{"compound": "Ir3Ta", "space_group": "I4/mmm, tetragonal", "method": "optB88-vdW", "DOS within ~0.2 eV of E_F [states/eV per atom]": 0.587, "relative energy E_rel (reference: Pm-3m structure) [meV/atom]": 68.31}
{"compound": "Mo2Nb3HfGe4", "space_group": "Amm2, orthorhombic", "method": "PET-OMat-S (machine-learned potential)", "lowest q = 0 optical phonon frequency ν_opt (minus sign if imaginary) [cm⁻¹]": 89.87}
{"compound": "SiO2", "space_group": "P212121, orthorhombic", "system": "+1% biaxial strain in the (010) plane", "method": "BEEF-vdW", "calculated band gap [eV]": 5.62, "expt.": "unstrained SiO2 (phase not stated): band gap = 9.0 eV (300 K)"}
{"compound": "NiIrMo", "space_group": "P21/m, monoclinic", "system": "-0.5% biaxial strain in the (001) plane", "method": "DFT (r2SCAN)", "DOS within ~0.2 eV of E_F [states/eV per atom]": 0.728, "strain-induced change in total energy [meV/atom]": 0.863, "average in-plane stress (tensile positive) [GPa]": -2.137}
{"compound": "WSnPtS6", "space_group": "P3m1", "method": "hybrid DFT (HSE06)", "remark": "doubtful: it includes the strain energy of another functional's geometry", "heat of formation [eV/atom]": -0.37}
{"compound": "Fe6PtPd", "space_group": "Fm-3m", "system": "+1.5% uniaxial strain along [001], other dimensions held", "method": "MS2", "DOS within ~0.2 eV of E_F [states/eV per atom]": 1.016, "near-E_F spin polarization [%]": -69.90, "largest single-site spin moment (m_max) [Bohr magnetons]": 2.910, "strain-induced change in total energy [meV/atom]": 0.703, "uniaxial stress σ (positive in tension) [GPa]": 1.593}
{"compound": "CoHf5", "space_group": "Cmmm, orthorhombic", "system": "on the lattice of Nb5Co", "method": "DFT (r2SCAN)", "calculated band gap [eV]": 0.00}
{"compound": "CuAl2-type FeGe2", "method": "DFT (PBEsol)", "near-E_F spin polarization [%]": -24.89, "largest single-site spin moment (m_max) [Bohr magnetons]": 1.167, "expt.": "ordered moment = 1.2 μB (tetragonal Al2Cu type, for Fe)"}
{"compound": "TiZr3O8", "space_group": "I-42m, tetragonal", "method": "hybrid DFT (HSE06)", "cell volume per atom [Å3/atom]": 11.0}
{"compound": "Mn2O3", "space_group": "R-3, rhombohedral", "system": "-3% biaxial strain in the (0001) plane", "method": "DFT (LDA)", "largest single-site spin moment (m_max) [Bohr magnetons]": 4.908, "expt.": "unstrained Mn2O3 (Pbca): ordered moment = 3.5 μB (for Mn, 2 K, neutron powder diffraction)"}
{"compound": "Tl2Ti6O", "space_group": "Fm-3m, cubic", "method": "vdW-DF-cx", "remark": "doubtful: it includes the strain energy of another functional's geometry", "heat of formation [eV/atom]": -0.71}
{"compound": "Mn2Co2Pd2GaAl", "space_group": "P-4m2", "method": "hybrid DFT (HSE06)", "calculated band gap [eV]": 0.00}
{"compound": "Mg3BN3", "space_group": "P4/mmm, tetragonal", "method": "HSE12s", "strong optical absorption onset E_onset at 10 μm⁻¹ [eV]": 4.711, "optical reflectivity at a wavelength of 589 nm [%]": 11.93, "index of refraction at 589 nm": 2.054, "imaginary part of the refractive index at 589 nm": 0.038, "index of refraction at 193 nm": 2.215, "imaginary part of the refractive index at 193 nm": 0.457}
{"compound": "stannite-type CuMn2InSe4", "space_group": "I-42m", "system": "+1% uniaxial strain along [110]", "method": "MACE-MPA-0 (machine-learned potential)", "strain-induced change in total energy [meV/atom]": 0.312, "uniaxial stress σ (positive in tension) [GPa]": 0.389}
{"compound": "PtVSe2Te2", "space_group": "P-3m1, trigonal", "method": "rVV10", "net spin moment [Bohr magnetons per atom]": 0.22}
{"compound": "Mg4CdO5", "space_group": "I4/mmm, tetragonal", "method": "DFT (r2SCAN)", "calculated E_g^dir [eV]": 3.596}